Relaxed structures from a DFT study of Mg on Ba's site in BaTiO3 (R3m)

They can include metastable forms and reference structures, such as a clean host or a free molecule. Learned potentials proposed many of the starting structures, and made any amorphous part.

A periodic cell (Ba11MgO36Ti12), relaxed in r2SCAN with forces of up to 0.13 eV/Å left:
60
Lattice="-5.6797 6.5584 -4.6628 2.8399 8.198 4.6628 5.6797 6.5584 -4.6628" pbc="T T T"
Ba 0.007 9.847 -6.988
O -2.848 9.783 -6.883
O 2.86 9.779 -6.89
O -1.412 12.291 -6.874
O 1.418 12.294 -6.885
O 0.007 14.753 -6.878
O 1.461 17.255 -6.881
Ti 0.007 13.105 -5.984
Ba 0 6.552 -4.657
Ba 2.842 11.471 -4.658
O -2.858 6.54 -4.562
O 2.881 6.535 -4.565
O -4.277 9.018 -4.559
O -1.403 9.022 -4.561
O 1.411 9.018 -4.564
O 4.302 8.998 -4.572
O 0.004 11.437 -4.563
Ba -2.848 11.469 -4.642
O -1.441 13.956 -4.555
O 1.453 13.961 -4.57
O 4.235 13.959 -4.565
O 2.841 16.397 -4.561
O 1.422 18.888 -4.565
Ti 0.003 9.836 -3.566
Ti 5.68 9.765 -3.59
Ti 2.834 14.739 -3.577
Ba 0.011 3.295 -2.333
Ba -2.85 8.194 -2.33
Ba 2.863 8.185 -2.346
Ba 0.005 13.11 -2.334
Ba 5.675 13.095 -2.328
O -1.394 5.759 -2.234
O 1.401 5.766 -2.234
O 0.002 8.182 -2.227
O -1.447 10.701 -2.233
O 1.445 10.667 -2.233
O 4.222 10.67 -2.233
O 2.841 13.103 -2.245
O 1.367 15.585 -2.236
O 4.308 15.579 -2.228
O -2.84 13.193 -2.116
O -1.487 15.54 -2.101
Ti -0.006 6.542 -1.252
Ti -2.843 11.47 -1.202
Ti 2.84 11.484 -1.242
Ti -0.004 16.393 -1.205
Ti 5.675 16.393 -1.217
Ba -0.007 9.844 0.012
Ba 5.675 9.85 0.013
O -0.002 4.877 0.099
O 1.443 7.393 0.112
O 2.838 9.825 0.112
O -1.411 12.329 0.096
O 1.384 12.323 0.092
O 4.301 12.325 0.094
Ti 2.843 8.193 1.033
Ti -0.053 13.149 1.065
Ti 5.732 13.146 1.068
O 1.474 8.982 2.538
Mg 2.81 8.198 3.862

A periodic cell (Ba11MgO36Ti12, charge +2), relaxed in r2SCAN with forces of up to 0.26 eV/Å left:
60
Lattice="-5.6797 6.5584 -4.6628 2.8399 8.198 4.6628 5.6797 6.5584 -4.6628" pbc="T T T"
O 1.46 17.204 -6.952
O -2.815 9.763 -6.885
Ba 0.038 9.813 -6.889
O -1.409 12.271 -6.894
O 0.022 14.737 -6.924
O 1.437 12.262 -6.807
Ti 0.005 13.104 -6.012
Ba 0.015 6.566 -4.659
Ba -2.825 11.478 -4.654
Ba 0.014 16.397 -4.65
O -1.475 8.941 -4.554
O 1.38 9.022 -4.551
O 4.236 9.066 -4.59
Ba 2.851 11.486 -4.614
O 4.299 13.926 -4.606
O -1.412 13.963 -4.612
O 1.507 13.995 -4.551
O 2.896 16.427 -4.554
O 1.502 18.907 -4.608
O 2.82 6.577 -4.549
O -0.033 11.401 -4.532
O 2.913 19.388 -4.467
Ti 5.675 9.75 -3.634
Ti 2.761 5.077 -3.453
Ti 0.074 9.842 -3.528
Ti 2.838 14.8 -3.545
Ti -2.669 4.97 -3.343
Ba 0.101 13.118 -2.357
O 1.454 5.729 -2.271
O -1.402 5.763 -2.317
Ba -2.86 8.168 -2.332
Ba 2.89 8.22 -2.313
O -2.771 13.12 -2.308
Ba 5.71 13.11 -2.299
O 5.659 18.021 -2.323
O 0.018 8.151 -2.218
O 1.457 10.651 -2.244
O 4.245 10.669 -2.225
O 2.889 13.085 -2.224
O -1.428 15.521 -2.248
O 1.427 15.563 -2.222
O 4.359 15.566 -2.239
O -1.388 10.703 -2.15
Ti -2.865 11.43 -1.343
Ti 2.886 11.466 -1.238
Ti 5.764 16.32 -1.193
Ti 0.05 16.451 -1.206
Ti 0.046 6.671 -1.074
Mg -2.386 14.691 -0.641
O 1.35 2.361 0.025
O 0.016 4.865 0.064
O 1.421 7.381 0.061
Ba 0.06 9.834 0.058
O 2.845 9.817 0.107
O 1.328 12.318 0.082
O 4.391 12.313 0.103
O -0.414 14.471 0.059
Ti 2.963 8.191 1.091
Ba 2.888 11.455 2.336
O 1.517 8.974 2.582

A periodic cell (Ba11MgO36Ti12, charge +2), relaxed in r2SCAN with forces of up to 0.22 eV/Å left:
60
Lattice="-5.6797 6.5584 -4.6628 2.8399 8.198 4.6628 5.6797 6.5584 -4.6628" pbc="T T T"
O 1.394 12.327 -7.101
O -2.803 9.846 -6.969
O -1.436 12.347 -6.869
O 0.005 14.769 -6.878
O 1.48 17.268 -6.877
Ti -2.79 8.372 -5.933
Ti -0.155 13.231 -5.87
Ba 2.848 11.471 -4.665
O 2.861 6.594 -4.581
O -1.43 8.96 -4.583
O 1.428 9.026 -4.597
O 4.322 9.019 -4.589
O -4.219 9.102 -4.583
O 0.034 11.43 -4.637
O 1.46 13.924 -4.591
O 4.24 13.946 -4.589
O -1.379 13.966 -4.565
O 2.822 16.359 -4.557
O 1.496 18.992 -4.569
O -4.03 6.33 -3.807
Ti 0.015 9.848 -3.577
Ti 5.704 9.786 -3.616
Ti 2.838 14.718 -3.601
O -2.773 3.253 -2.27
Ba 0.051 3.276 -2.325
O -1.435 5.775 -2.332
O 1.384 5.768 -2.251
Ba -2.849 8.228 -2.305
O 0.012 8.176 -2.258
Ba 2.832 8.22 -2.335
O -1.42 10.67 -2.309
Ba 0.037 13.104 -2.346
O 2.874 13.096 -2.257
Ba 5.713 13.081 -2.346
Ba 2.871 18.027 -2.336
O 1.458 10.672 -2.25
O 4.233 10.671 -2.246
O 1.373 15.566 -2.177
O 4.381 15.595 -2.238
O -2.755 13.17 -2.115
O -1.376 15.501 -1.939
Ti -0.039 6.517 -1.306
Ti 2.881 11.496 -1.274
Ti -2.785 11.473 -1.217
Ti 5.716 16.298 -1.151
Ba 2.819 4.959 0.028
Ba 0.013 9.754 -0.027
Ba 5.706 9.878 -0.009
O 1.406 12.401 0.045
Ba 2.885 14.76 -0.008
O -0.018 4.899 0.06
O 1.504 7.406 0.14
O -1.313 12.096 0.06
O 4.35 12.348 0.072
O 2.871 9.824 0.165
Ti 2.814 8.221 1.113
Ti 5.77 13.169 1.053
Ti 0.007 12.842 1.153
O 1.557 8.949 2.571
Mg 2.929 8.118 4.015

A periodic cell (Ba11MgO36Ti12, charge +2), relaxed in r2SCAN with forces of up to 0.12 eV/Å left:
60
Lattice="-5.6797 6.5584 -4.6628 2.8399 8.198 4.6628 5.6797 6.5584 -4.6628" pbc="T T T"
O -2.828 9.792 -6.936
Ba -0.002 9.827 -6.931
O -1.413 12.27 -6.88
O -0.002 14.729 -6.923
O 1.395 17.179 -6.924
O 1.447 12.267 -6.756
Ti 0.009 13.106 -5.988
Ba -2.827 11.451 -4.651
O 2.845 6.564 -4.576
O 1.376 9.001 -4.556
O 4.237 9.026 -4.616
Ba 2.833 11.459 -4.577
O 4.205 13.966 -4.559
O 1.548 18.988 -4.594
O -2.96 6.499 -4.532
O -1.458 8.948 -4.543
O -0.04 11.382 -4.525
O 1.443 14.004 -4.549
O 2.85 16.489 -4.545
Ti 5.663 9.723 -3.643
Ti 0.001 9.797 -3.557
Ti 2.831 14.73 -3.548
Ti -2.678 4.853 -3.273
Ba 5.63 13.066 -2.351
Ba -2.858 8.16 -2.299
Ba 2.865 8.177 -2.337
Ba 0.015 13.085 -2.349
O 5.626 18.011 -2.324
O -1.403 5.722 -2.24
O 1.403 5.755 -2.227
O -0.012 8.138 -2.211
O 1.426 10.636 -2.215
O 4.196 10.652 -2.209
O -2.866 13.107 -2.201
O 2.822 13.09 -2.228
O 1.363 15.585 -2.211
O 4.308 15.575 -2.221
O -1.462 10.701 -2.147
O -1.483 15.519 -2.134
Ti -2.982 11.366 -1.29
Ti -0.004 16.431 -1.254
Ti 0.091 6.555 -1.191
Ti 2.827 11.431 -1.242
Ti 5.699 16.266 -1.145
Ba 0.004 9.783 0.028
Ba 5.655 9.811 0.014
O -1.207 13.688 -0.001
Ba 2.856 14.716 0.013
O 1.381 2.464 0.054
O -0.014 4.871 0.087
O 1.418 7.372 0.089
O 4.228 7.391 0.087
O 2.824 9.807 0.127
O 1.312 12.305 0.12
O 4.359 12.324 0.106
Ti 2.868 8.161 1.049
Ti 5.772 13.122 1.071
Ba 2.889 11.443 2.34
O 1.461 8.944 2.559
Mg 2.816 8.03 3.861

A periodic cell (Ba11MgO36Ti12, charge +3, net moment 1 μB), relaxed in HSE06:
60
Lattice="-5.6797 6.5584 -4.6628 2.8399 8.198 4.6628 5.6797 6.5584 -4.6628" pbc="T T T"
Ba 0.009 9.81 -6.973
O -2.823 9.703 -6.857
O 2.827 9.785 -6.933
O -1.395 12.25 -6.874
O 1.444 12.222 -6.877
O 0.02 14.672 -6.87
O 1.462 17.116 -6.947
Ti 0.028 13.054 -6.053
O 2.764 19.616 -4.789
Ba -2.808 11.452 -4.677
O -4.359 8.828 -4.603
O 4.343 8.905 -4.574
O 1.398 9.031 -4.555
Ba 2.878 11.433 -4.624
O 4.294 13.921 -4.581
Ba 0.032 16.343 -4.642
O 2.919 16.533 -4.598
O 1.526 18.982 -4.643
O -2.885 6.413 -4.525
O 2.815 6.556 -4.525
O -1.408 8.987 -4.55
O 0.012 11.406 -4.538
O 1.538 13.97 -4.54
Ti 0.036 9.848 -3.615
Ti 5.7 9.763 -3.635
Ti 2.728 5.116 -3.479
Ti 2.855 14.6 -3.492
Ti -2.598 5.048 -3.357
O -1.363 5.733 -2.256
Ba -2.841 8.135 -2.329
Ba 2.903 8.206 -2.33
O -2.835 13.03 -2.327
Ba 0.032 13.112 -2.304
O 2.879 13.134 -2.268
Ba 5.71 13.103 -2.293
O 1.457 5.741 -2.238
O 0.037 8.128 -2.184
O -1.382 10.672 -2.193
O 1.498 10.671 -2.217
O 4.228 10.659 -2.21
O -1.491 15.497 -2.16
O 1.396 15.557 -2.23
O 4.351 15.58 -2.231
Ti -2.867 11.244 -1.319
Ti 5.692 16.388 -1.267
Ti 2.867 11.372 -1.232
Ti 0.064 16.39 -1.215
Ti 0.089 6.705 -1.104
Ba 0.053 9.818 0.043
Ba 2.867 14.772 -0.014
O 0.035 4.781 0.105
O 1.423 7.372 0.085
O 4.225 7.413 0.127
O 2.865 9.83 0.103
O 1.314 12.286 0.117
O 4.406 12.319 0.129
Ti 2.953 8.203 1.118
Ba 2.904 11.518 2.297
O 1.479 8.998 2.56
Mg 2.869 8.814 4.127

A periodic cell (Ba11MgO36Ti12, charge +2), relaxed in HSE06:
60
Lattice="-5.6797 6.5584 -4.6628 2.8399 8.198 4.6628 5.6797 6.5584 -4.6628" pbc="T T T"
O -2.79 9.815 -6.975
Ba 0.004 9.83 -6.944
O 2.822 9.761 -6.922
O 1.407 12.278 -6.868
O 0.002 14.723 -6.894
O -1.435 12.267 -6.73
O 1.504 17.288 -6.741
Ti -0.016 13.099 -6.019
Ba 2.842 11.46 -4.663
Ba -0.012 16.339 -4.663
O -2.853 6.562 -4.567
O 1.449 8.915 -4.561
O -1.362 8.989 -4.558
O 4.3 9.034 -4.584
O -4.243 9.074 -4.565
Ba -2.854 11.452 -4.594
O 4.255 13.967 -4.576
O 2.96 6.467 -4.505
O 0.061 11.349 -4.523
O -1.407 13.974 -4.53
O 1.51 13.989 -4.541
O 2.859 16.446 -4.508
Ti 5.659 9.749 -3.65
Ti 0.039 9.762 -3.628
Ti 2.84 14.75 -3.585
Ti 2.632 4.842 -3.275
Ba 0.058 13.075 -2.384
Ba -2.887 8.16 -2.348
Ba 2.875 8.174 -2.329
Ba 5.678 13.068 -2.341
O 1.401 5.705 -2.232
O -1.394 5.764 -2.203
O 0.018 8.114 -2.209
O -1.379 10.61 -2.242
O 1.488 10.632 -2.208
O 4.229 10.652 -2.205
O -2.782 13.089 -2.17
O 2.854 13.073 -2.228
O 1.344 15.578 -2.208
O 4.325 15.562 -2.209
O -1.464 15.529 -2.064
Ti -2.666 11.366 -1.292
Ti 2.86 11.426 -1.297
Ti 5.673 16.414 -1.291
Ti -0.113 6.578 -1.214
Ti -0.028 16.271 -1.165
Ba 0.054 9.806 0.006
O 6.85 13.672 0.019
Ba 2.804 14.696 -0.007
O 0.001 4.864 0.126
O 1.478 7.382 0.109
O 2.853 9.804 0.136
O 1.283 12.34 0.124
O 4.357 12.303 0.145
O -1.535 12.396 0.101
Ti 2.849 8.16 1.013
Ti -0.11 13.132 1.033
Ba 2.765 11.436 2.342
O 1.464 8.968 2.55
Mg 2.822 8.032 3.847

A periodic cell (Ba11MgO36Ti12), relaxed in HSE06 with forces of up to 0.15 eV/Å left:
60
Lattice="-5.6797 6.5584 -4.6628 2.8399 8.198 4.6628 5.6797 6.5584 -4.6628" pbc="T T T"
Ba 0.013 9.858 -7.006
O -2.857 9.758 -6.866
O 2.816 9.832 -6.924
O -1.44 12.311 -6.874
O 1.366 12.327 -6.851
O -0.022 14.763 -6.881
O 1.483 17.274 -6.868
Ti -0.03 13.127 -6.025
Ba 2.847 11.467 -4.679
Ba 0.011 16.407 -4.664
O 2.796 6.549 -4.583
O 4.245 9.068 -4.583
O -2.983 6.519 -4.549
O -1.419 9 -4.543
O 1.354 9.043 -4.537
O -0.02 11.412 -4.547
O -1.443 13.96 -4.529
O 1.482 13.99 -4.545
O 4.234 13.973 -4.548
O 2.86 16.407 -4.545
Ti 0.004 9.819 -3.601
Ti 5.651 9.761 -3.65
Ti 2.874 14.753 -3.606
Ba -2.865 8.181 -2.352
Ba 2.839 8.192 -2.359
Ba 0.096 13.057 -2.414
Ba 5.713 13.102 -2.334
O -1.419 5.768 -2.245
O 1.369 5.769 -2.211
O -0.007 8.159 -2.2
O -1.453 10.704 -2.2
O 1.47 10.677 -2.207
O 4.227 10.676 -2.21
O 2.852 13.084 -2.226
O 1.368 15.585 -2.201
O 4.297 15.607 -2.219
O -2.807 13.18 -2.099
O -1.449 15.522 -2.099
Ti 0.003 6.532 -1.275
Ti 2.894 11.467 -1.271
Ti 5.734 16.343 -1.269
Ti -2.831 11.437 -1.237
Ti 0.034 16.402 -1.233
Mg -2.072 14.317 -0.572
Ba 2.825 4.909 0
Ba 0.019 9.831 -0.015
Ba 2.853 14.742 -0.007
O 1.377 2.502 0.116
O -0.018 4.886 0.105
O 1.469 7.384 0.135
O 2.865 9.806 0.138
O 1.354 12.34 0.111
O 4.29 12.323 0.116
O 7.051 12.316 0.119
O -1.454 12.437 0.109
Ti 5.737 13.167 1.014
Ti 2.863 8.182 1.067
Ti 0.028 13.073 1.118
Ba 2.863 11.458 2.338
O 1.369 9.057 2.416

A periodic cell (Ba11MgO36Ti12, charge +1, net moment 1 μB), relaxed in HSE06 with forces of up to 0.14 eV/Å left:
60
Lattice="-5.6797 6.5584 -4.6628 2.8399 8.198 4.6628 5.6797 6.5584 -4.6628" pbc="T T T"
O 2.824 9.87 -6.949
O -1.433 12.316 -6.879
O 1.366 12.331 -6.864
O 0 14.769 -6.922
O -2.877 9.756 -6.836
O 1.5 17.271 -6.843
Ti -0.03 13.112 -6.035
Ba 2.805 11.488 -4.688
Ba 0.022 16.405 -4.65
O 2.795 6.55 -4.59
O -3.021 6.592 -4.556
O -0.016 11.432 -4.565
O -1.441 13.972 -4.551
O 1.499 13.991 -4.555
O -1.419 9.008 -4.549
O 1.351 9.053 -4.544
O 4.202 9.079 -4.546
O 4.256 13.938 -4.545
O 2.892 16.393 -4.546
Ti -0.01 9.826 -3.627
Ti 2.887 14.751 -3.619
Ti 5.478 9.806 -3.517
Ba 0.093 13.064 -2.424
Ba 2.855 18.052 -2.351
Ba -2.854 8.192 -2.331
Ba 2.807 8.181 -2.34
Ba 5.739 13.113 -2.332
O -1.409 5.778 -2.242
O 1.367 5.78 -2.213
O -0.004 8.166 -2.209
O -1.438 10.702 -2.216
O 1.49 10.689 -2.201
O 4.261 10.663 -2.232
O 2.875 13.071 -2.219
O 1.389 15.573 -2.221
O 4.31 15.608 -2.221
O -2.805 13.173 -2.113
O -1.443 15.516 -2.124
Ti 0.004 6.576 -1.291
Ti 2.858 11.494 -1.252
Ti 0.068 16.357 -1.26
Ti -2.822 11.437 -1.243
Ti 5.72 16.314 -1.249
Mg -2.073 14.301 -0.592
Ba 2.848 4.943 0.005
Ba 0.03 9.834 -0.002
Ba 2.852 14.745 -0.011
O 1.356 2.487 0.11
O 0.05 4.78 0.111
O 1.467 7.386 0.132
O 2.866 9.812 0.129
O 4.3 12.319 0.112
O 7.054 12.321 0.134
O 1.365 12.365 0.093
O -1.433 12.45 0.098
Ti 5.733 13.161 1.02
Ti 2.873 8.195 1.059
Ti 0.023 13.053 1.141
Ba 2.855 11.454 2.335
O 1.375 9.072 2.441

A periodic cell (Ba11MgO36Ti12, charge +4, net moment 2 μB), relaxed in HSE06 with forces of up to 0.13 eV/Å left:
60
Lattice="-5.6797 6.5584 -4.6628 2.8399 8.198 4.6628 5.6797 6.5584 -4.6628" pbc="T T T"
Ba 0.008 9.808 -6.968
O -2.821 9.74 -6.89
O 2.835 9.813 -6.926
O 1.452 12.249 -6.906
O -1.395 12.273 -6.887
O 0.029 14.682 -6.865
Ti 0 13.077 -6.051
O 2.746 19.63 -4.79
Ba 0 6.571 -4.659
Ba -2.798 11.468 -4.671
Ba 0.052 16.347 -4.655
O -4.317 8.744 -4.6
O 4.375 8.879 -4.577
O -1.419 8.982 -4.567
O 1.4 9.032 -4.551
O 0.019 11.402 -4.555
Ba 2.88 11.425 -4.562
O 4.308 13.925 -4.564
O 2.93 16.538 -4.601
O 1.519 18.995 -4.644
O 2.806 6.571 -4.547
O 1.554 13.972 -4.539
Ti 5.727 9.731 -3.637
Ti 0.03 9.848 -3.625
Ti 2.711 5.111 -3.484
Ti 2.863 14.603 -3.49
Ti -2.648 4.935 -3.153
O 1.455 5.739 -2.254
Ba -2.814 8.151 -2.294
Ba 2.89 8.215 -2.33
O -4.198 10.553 -2.288
O -2.826 13.044 -2.339
Ba 0.019 13.101 -2.35
O 2.893 13.131 -2.261
Ba 5.728 13.091 -2.31
O -1.377 5.709 -2.187
O 0.025 8.116 -2.19
O 4.246 10.649 -2.225
O -1.375 10.671 -2.207
O 1.507 10.685 -2.213
O -1.495 15.517 -2.185
O 1.385 15.561 -2.224
O 4.352 15.595 -2.219
Ti -2.852 11.255 -1.33
Ti 2.911 11.367 -1.26
Ti 0.065 16.445 -1.254
Ti 5.684 16.315 -1.219
Ti 0.095 6.713 -1.091
Ba 0.058 9.826 0.035
O 0.072 4.74 0.107
O 1.433 7.375 0.072
O 4.232 7.427 0.098
O 2.851 9.865 0.107
O 4.389 12.329 0.12
O 1.19 12.436 0.108
O -0.084 14.505 0.109
Ti 2.965 8.207 1.113
Ba 2.916 11.506 2.306
O 1.458 8.999 2.548
Mg 2.844 8.802 4.1

A periodic cell (Ba11MgO36Ti12, charge +3, net moment 1 μB), relaxed in DD-RSH-CAM:
60
Lattice="-5.6797 6.5584 -4.6628 2.8399 8.198 4.6628 5.6797 6.5584 -4.6628" pbc="T T T"
O 2.84 9.786 -6.92
O -1.383 12.248 -6.887
O 1.452 12.232 -6.867
O 0.021 14.663 -6.858
O 1.454 17.107 -6.947
O -2.835 9.687 -6.824
Ti 0.032 13.049 -6.057
O 2.787 19.505 -4.804
Ba 0.034 6.583 -4.678
Ba -2.804 11.446 -4.695
O 1.491 18.926 -4.659
O -4.361 8.815 -4.596
O 4.354 8.906 -4.57
O 1.388 9.043 -4.55
Ba 2.882 11.431 -4.629
O 4.293 13.919 -4.575
Ba 0.03 16.354 -4.638
O 2.907 16.493 -4.603
O -2.854 6.424 -4.514
O 2.831 6.558 -4.532
O -1.405 8.996 -4.542
O 0.003 11.406 -4.542
O 1.546 13.968 -4.529
Ti 5.721 9.754 -3.627
Ti 0.025 9.851 -3.622
Ti 2.749 5.118 -3.499
Ti 2.866 14.599 -3.504
Ti -2.585 5.06 -3.35
Ba 0.078 3.334 -2.359
O -2.862 13.016 -2.378
Ba -2.838 8.135 -2.327
Ba 2.908 8.214 -2.341
Ba 0.029 13.122 -2.318
O 2.881 13.132 -2.259
Ba 5.703 13.101 -2.293
Ba 2.841 18.019 -2.338
O -1.349 5.735 -2.243
O 1.471 5.754 -2.241
O 0.037 8.129 -2.18
O -1.397 10.695 -2.176
O 1.494 10.688 -2.214
O 4.212 10.672 -2.202
O 1.389 15.556 -2.219
O 4.36 15.59 -2.228
O -1.509 15.479 -2.148
Ti -2.887 11.221 -1.285
Ti 2.859 11.401 -1.252
Ti 5.697 16.397 -1.262
Ti 0.06 16.374 -1.209
Ti 0.105 6.708 -1.116
Ba 0.047 9.828 0.037
O 0.05 4.764 0.115
O 1.42 7.385 0.083
O 4.203 7.428 0.136
O 2.861 9.841 0.108
O 1.309 12.295 0.128
O 4.407 12.335 0.139
Ti 2.936 8.256 1.089
O 1.481 8.996 2.563
Mg 2.855 8.823 4.115

A periodic cell (Ba11MgO36Ti12, charge +2), relaxed in DD-RSH-CAM:
60
Lattice="-5.6797 6.5584 -4.6628 2.8399 8.198 4.6628 5.6797 6.5584 -4.6628" pbc="T T T"
O -2.802 9.828 -6.974
Ba -0.005 9.825 -6.941
O 2.816 9.759 -6.913
O 1.398 12.279 -6.874
O -0.002 14.721 -6.893
O -1.432 12.276 -6.73
O 1.532 17.301 -6.718
Ti -0.019 13.102 -6.027
Ba 2.84 11.463 -4.667
Ba 0 16.335 -4.666
O -2.861 6.56 -4.571
O 1.443 8.918 -4.564
O -1.361 8.991 -4.551
O 4.298 9.025 -4.589
O -4.248 9.07 -4.559
Ba -2.854 11.446 -4.596
O 4.27 13.962 -4.574
O 2.941 6.47 -4.5
O 0.064 11.338 -4.524
O -1.405 13.976 -4.531
O 1.533 13.993 -4.537
O 2.881 16.428 -4.512
Ti 5.65 9.737 -3.659
Ti 0.03 9.765 -3.625
Ti 2.871 14.75 -3.595
Ti 2.622 4.847 -3.272
Ba 0.07 13.082 -2.392
Ba -2.89 8.161 -2.35
Ba 2.87 8.175 -2.332
Ba 5.686 13.06 -2.342
O 1.396 5.705 -2.228
O -1.388 5.773 -2.194
O 0.023 8.108 -2.207
O -1.366 10.615 -2.248
O 1.503 10.635 -2.207
O 4.235 10.647 -2.205
O -2.774 13.094 -2.154
O 2.864 13.061 -2.222
O 1.322 15.588 -2.205
O 4.321 15.563 -2.208
O -1.48 15.534 -2.06
Ti -2.639 11.371 -1.289
Ti 2.871 11.422 -1.304
Ti 5.657 16.425 -1.288
Ti -0.106 6.578 -1.218
Ti -0.041 16.265 -1.164
Ba 0.07 9.807 0.005
O 6.822 13.684 0.022
Ba 2.793 14.696 -0.015
O 0.001 4.845 0.134
O 1.494 7.378 0.115
O 2.86 9.796 0.133
O 1.274 12.348 0.136
O -1.514 12.363 0.103
O 4.355 12.304 0.152
Ti 2.861 8.162 1.007
Ti -0.12 13.138 1.028
Ba 2.757 11.437 2.334
O 1.444 8.971 2.546
Mg 2.765 8.053 3.813

A periodic cell (Ba11MgO36Ti12), relaxed in DD-RSH-CAM with forces of up to 0.18 eV/Å left:
60
Lattice="-5.6797 6.5584 -4.6628 2.8399 8.198 4.6628 5.6797 6.5584 -4.6628" pbc="T T T"
Ba 0.011 9.859 -7.006
O -2.861 9.746 -6.86
O 2.818 9.834 -6.921
O -1.446 12.317 -6.88
O -0.031 14.76 -6.882
O 1.498 17.283 -6.862
O 1.351 12.332 -6.84
Ti -0.045 13.132 -6.03
Ba 2.833 11.473 -4.677
Ba 0.021 16.405 -4.664
O 2.795 6.546 -4.588
O 4.242 9.073 -4.587
O -2.979 6.512 -4.548
O -1.426 8.997 -4.538
O 1.342 9.045 -4.529
O -0.03 11.401 -4.54
O -1.449 13.962 -4.53
O 1.494 14.001 -4.54
O 4.228 13.977 -4.545
O 2.87 16.403 -4.545
Ti 5.642 9.759 -3.652
Ti -0.008 9.814 -3.605
Ti 2.878 14.761 -3.604
Ba -2.878 8.179 -2.356
Ba 2.83 8.197 -2.36
Ba 0.11 13.06 -2.429
Ba 5.722 13.106 -2.348
O -1.418 5.768 -2.244
O 1.353 5.775 -2.211
O -0.014 8.151 -2.198
O -1.455 10.702 -2.193
O 1.472 10.68 -2.199
O 4.223 10.679 -2.207
O 2.859 13.076 -2.219
O 1.367 15.59 -2.192
O 4.303 15.609 -2.219
O -2.793 13.175 -2.096
O -1.441 15.514 -2.095
Ti -0.006 6.536 -1.275
Ti 2.893 11.468 -1.273
Ti 5.735 16.346 -1.277
Ti -2.827 11.441 -1.231
Ti 0.032 16.402 -1.231
Mg -2.026 14.29 -0.596
Ba 2.823 4.906 -0.01
Ba 0.033 9.822 -0.008
Ba 2.856 14.747 -0.019
O 1.365 2.507 0.119
O -0.023 4.874 0.103
O 1.481 7.382 0.138
O 2.876 9.8 0.14
O 1.347 12.346 0.124
O 4.298 12.328 0.11
O 7.043 12.32 0.121
O -1.443 12.435 0.109
Ti 5.737 13.174 1.009
Ti 2.862 8.186 1.068
Ti 0.025 13.077 1.123
Ba 2.874 11.45 2.327
O 1.364 9.064 2.413

A periodic cell (Ba11MgO36Ti12, charge +1, net moment 1 μB), relaxed in DD-RSH-CAM with forces of up to 0.15 eV/Å left:
60
Lattice="-5.6797 6.5584 -4.6628 2.8399 8.198 4.6628 5.6797 6.5584 -4.6628" pbc="T T T"
O 2.82 9.875 -6.949
O -1.443 12.323 -6.889
O 1.352 12.338 -6.866
O -0.014 14.772 -6.928
O -2.878 9.729 -6.816
O 1.509 17.276 -6.841
Ti -0.044 13.131 -6.056
Ba 2.782 11.5 -4.695
Ba 0.021 16.41 -4.651
O -3.007 6.566 -4.558
O 2.79 6.553 -4.595
O -0.031 11.416 -4.564
O -1.423 8.996 -4.549
O 1.337 9.052 -4.536
O 4.188 9.094 -4.542
O 1.512 14.003 -4.55
O 4.254 13.95 -4.545
O 2.896 16.395 -4.548
Ti -0.028 9.821 -3.632
Ti 2.891 14.766 -3.621
Ti 5.444 9.838 -3.512
Ba 0.107 13.053 -2.446
Ba 2.855 18.06 -2.353
Ba -2.858 8.185 -2.328
Ba 2.787 8.185 -2.336
Ba 5.74 13.12 -2.333
O -1.412 5.778 -2.242
O 1.355 5.785 -2.206
O -0.011 8.161 -2.206
O -1.438 10.695 -2.218
O 1.502 10.698 -2.187
O 4.26 10.659 -2.231
O 2.877 13.062 -2.212
O 1.4 15.569 -2.224
O 4.314 15.615 -2.223
O -2.791 13.161 -2.111
O -1.428 15.497 -2.119
Ti -0.008 6.575 -1.291
Ti 0.083 16.34 -1.258
Ti 5.727 16.323 -1.257
Ti -2.813 11.433 -1.248
Ti 2.859 11.5 -1.246
Mg -2.03 14.27 -0.615
Ba 2.842 4.949 -0.005
Ba 0.036 9.837 -0.002
Ba 2.86 14.744 -0.013
O 1.351 2.473 0.117
O 0.03 4.785 0.124
O 1.477 7.394 0.141
O 4.234 7.409 0.11
O 2.877 9.805 0.14
O 4.307 12.325 0.117
O 7.049 12.321 0.133
O -1.417 12.445 0.097
O 1.38 12.357 0.099
Ti 5.739 13.174 1.009
Ti 2.879 8.196 1.063
Ti 0.035 13.048 1.137
Ba 2.864 11.452 2.342
O 1.368 9.081 2.437

A periodic cell (Ba11MgO36Ti12, charge +4, net moment 2 μB), relaxed in DD-RSH-CAM:
60
Lattice="-5.6797 6.5584 -4.6628 2.8399 8.198 4.6628 5.6797 6.5584 -4.6628" pbc="T T T"
O 1.477 17.099 -6.952
O -2.832 9.741 -6.871
O 2.842 9.82 -6.907
O -1.381 12.273 -6.902
O 1.46 12.258 -6.898
O 0.036 14.675 -6.856
Ti 0.012 13.069 -6.062
O 2.763 19.53 -4.824
Ba 0.01 6.575 -4.657
Ba -2.798 11.47 -4.687
Ba 0.056 16.353 -4.654
O 1.481 18.938 -4.666
O 2.812 6.571 -4.557
O -4.318 8.745 -4.599
O 4.387 8.872 -4.573
O -1.421 8.996 -4.562
O 0.009 11.403 -4.557
Ba 2.882 11.421 -4.567
O 4.309 13.922 -4.559
O 2.921 16.503 -4.602
O 1.388 9.038 -4.544
O 1.567 13.974 -4.524
Ti 5.747 9.72 -3.63
Ti 0.017 9.852 -3.633
Ti 2.732 5.106 -3.503
Ti 2.884 14.598 -3.498
Ti -2.627 4.919 -3.15
O -2.84 13.026 -2.379
Ba 0.028 13.105 -2.356
Ba 0.087 3.323 -2.349
O 1.471 5.751 -2.26
Ba -2.807 8.149 -2.286
Ba 2.899 8.218 -2.344
O 2.9 13.133 -2.252
Ba 5.727 13.085 -2.309
Ba 2.839 18.021 -2.338
O -1.364 5.712 -2.182
O 0.024 8.116 -2.185
O -1.386 10.688 -2.19
O 1.51 10.701 -2.204
O 4.233 10.662 -2.215
O -1.518 15.509 -2.181
O 1.364 15.559 -2.196
O 4.358 15.604 -2.216
Ti -2.871 11.229 -1.295
Ti 2.909 11.394 -1.272
Ti 0.055 16.451 -1.25
Ti 5.689 16.315 -1.212
Ti 0.11 6.711 -1.106
Ba 0.056 9.834 0.031
O 0.082 4.723 0.116
O 1.43 7.385 0.069
O 4.214 7.439 0.11
O 2.853 9.87 0.106
O 4.386 12.341 0.127
O 1.188 12.434 0.133
O -0.111 14.551 0.13
Ti 2.953 8.269 1.077
O 1.457 8.995 2.551
Mg 2.83 8.803 4.088
